Computed values

Q: What does hybrid DFT (HSE06) give for V2Na2Br5Cl (Amm2) (remark: not the ground state)?
A: The computed band gap is 2.7 eV.

Q: What does DFT (r2SCAN) give for ZrCrAs2 (P-3m1)?
A: The computed band gap is 0.0 eV.

Q: What does DFT (r2SCAN) give for FeNb5 (P4/mmm) ((001)-plane biaxial strain: -0.8%)?
A: The computed band gap is 0.0 eV.

Task: estimate the rev-vdW-DF2 result for β-MoB (Cmcm) (-0.8% biaxial strain in the (001) plane).
Answer: computed band gap 0.0 eV
Measurements on unstrained MoB (β, Cmcm) find a band gap of 0 eV (metallic, no gap).

Task: estimate the DFT-LDA result for Ga2V2Y (I4/mmm) (P = 5 GPa).
Answer: computed band gap 0.0 eV

Q: What does hybrid DFT (HSE06) give for Mo3NbTa (I4mm)?
A: The computed band gap is 0.0 eV.

Q: What does PBEsol+DMFT give for BaMnSO (P21/m) (-1% biaxial strain in the (010) plane)?
A: The computed band gap is 3.0 eV.

Q: What does DFT (r2SCAN) give for Bi2LaO4Br (P4/mmm) (-0.8% [100] uniaxial strain)?
A: The computed band gap is 1.6 eV.

Task: estimate the r²SCAN+SOC result for AlCu2Rh (P4/mmm).
Answer: computed band gap 0.0 eV

Q: What does rev-vdW-DF2 give for FeCoS2 (P-4m2)?
A: The computed band gap is 0.0 eV.

Task: estimate the HISS result for Al2PtHf6 (P-62m).
Answer: computed band gap 0.0 eV

Q: What does DD-r²SCANH give for AlSc2F9 (P-3m1)?
A: The computed band gap is 13.4 eV.

Q: What does HSE12 give for Ni2AlGa (P4/mmm)?
A: The computed band gap is 0.0 eV.

Task: estimate the hybrid DFT (HSE06) result for CsCl-type cesium iodide (P = 1 GPa).
Answer: computed band gap 5.0 eV
In experiments on CsI (Pm-3m) at ambient pressure, the band gap is 6.14 eV (9 K, three-photon spectroscopy).

Task: estimate the hybrid DFT (HSE06) result for half-Heusler IrTaGe (keeping the TaIrSi lattice).
Answer: computed band gap 1.6 eV
In the lab, unstrained IrTaGe (cubic half-Heusler (LiAlSi-type), F-43m) shows a band gap of 1.64 eV (ceramic, 300 K, UV-vis diffuse reflectance).

Task: estimate the PBE0-1/3 result for barium peroxide (BaO2) (Cmcm).
Answer: computed band gap 5.7 eV

Task: estimate the hybrid DFT (HSE06) result for wurtzite BeO (P63mc) (-1.5% biaxial strain in the (11-20) plane).
Answer: computed band gap 9.7 eV
Experiment gives unstrained BeO (P63mc) a band gap of 10.5 eV (300 K, average over anisotropy).

Q: What does DFT-LDA give for IrSbP (P21/c)?
A: The computed band gap is 0.9 eV.

Task: estimate the hybrid DFT (HSE06) result for Ti3VC2 (R-3m) (on the lattice of Ti3TaC2).
Answer: computed band gap 0.0 eV

Task: estimate the DD-r²SCANH result for Ni2In-type SrF2 (P63/mmc).
Answer: computed band gap 11.0 eV

Q: What does hybrid DFT (HSE06) give for Cu4Sc3Si2 (P-62m) (keeping the Sc3Zn4Si2 lattice)?
A: The computed band gap is 0.0 eV.

Q: What does HISS give for diantimony trioxide (Sb2O3) (Fdd2)?
A: The computed band gap is 4.4 eV.
When Sb2O3 (Fd-3m) is measured, the optical gap is 4.0 eV (roughly, for indirect transitions, at an unstated temperature, by optical measurements).

Task: estimate the AM05 result for Al3PO7 (R3m).
Answer: computed band gap 5.4 eV

Task: estimate the hybrid DFT (HSE06) result for MgZn2Se3 (Cmc21).
Answer: computed band gap 2.9 eV